First-principles data

| crystal | space group | system | measured | functional | V/N [Å³ per atom] |
|---|---|---|---|---|---|
| Pb3O4 (trilead tetraoxide) | Pbam, #55 | - | Pb3O4 (P42/mbc): volume = 18.20 Å³/atom (293 K, diffraction) | PBEsol | 17 |
| Y4InGaN6 | P2/m, #10 | - | - | HSE06 | 13 |
| Zn2TiGeO6 | R3, #146 | - | - | N12 | 10 |
| NbRuRhAl | I-4m2, #119 | - | - | HSE06 | 15 |
| MnP-type tungsten monophosphide | Pnma, #62 | biaxially strained by -1% in the (010) plane | unstrained WP (Pnma): volume = 14.39 Å³/atom (diffraction) | PBEsol | 14 |
| HfNb2Mo3 | P4/mmm | - | - | r2SCAN | 17 |
| CsRbBr2F2 | I4mm, #107 | at 1 GPa | - | PBEsol | 27 |
| Hf3Se | Cmcm, #63 | - | - | r2SCAN | 20 |
| HfGe3O8 | Cmmm, #65 | - | - | PET-OMAD-S (machine-learned potential) | 10 |
| BaEu3Zn2 | P4mm, #99 | - | - | r2SCAN | 34 |
| In3AlPSb3 | R3m, #160 | - | - | MACE-MPA-0 (machine-learned potential) | 32 |
| Co2HfSi2 | I4/mmm, #139 | - | - | PBEsol | 13 |